Calculated properties

Compound; Symmetry; Case; experimental value; Theory; Remark; net spin moment [μB per atom]
CeSbTe; P4/nmm; -; -; PBEsol; -; 0.20
VO2; Cmcm; (110) surface, 4.7 Å film; -; PBEsol+SOC; -; 0.33
Co3Pt4Ni; I4/mmm; (100) surface, 7.5 Å film; -; PBEsol; -; 1.01
PdPtFe₂(110); P4/mmm; slab thickness = 5.7 Å; -; HISS; doubtful: the run may have ended in a false, metastable or unconverged electronic or spin state; 1.90
ZnNi₂Co(100); I4/mmm; slab thickness = 5.3 Å; -; SOGGA; -; 0.66
CrAl4; I4/m; -; -; HISS; -; 0.14
Pt₃Co(100); I4/mmm; slab thickness = 7.6 Å; -; BEEF-vdW; -; 0.74
MnFeAl2; Fm-3m; -; MnFeAl2 (alloy, Pm-3m): saturation moment per atom 0.44 μB (2 K, SQUID); optPBE-vdW; -; 0.66
CoLaSrH₆(110); F4̄3m; slab thickness = 5.1 Å; -; PBEsol; -; 0.06
AuMn₂Zr₃(110); P4/mmm; slab thickness = 8.9 Å; -; r2SCAN; -; 0.83
Al₂Fe₅MnNb₄; Amm2; -; -; r2SCAN; -; 0.77
NpO₂F₂ (neptunyl fluoride); R3̄m; -; -; mBEEF; -; 0.20
In₂NiDy; Cmcm; -; -; TM; -; 1.21
Ru₂ScKO₆(100); Imm2; slab thickness = 5.6 Å; -; HSE06; -; 0.40
NiPt₂(001); I4₁/amd; slab thickness = 22.8 Å; -; r2SCAN+rVV10; -; 0.54
Rh₂PrSi₂(100); I4/mmm; slab thickness = 4.0 Å; -; vdW-DF2; -; 0.50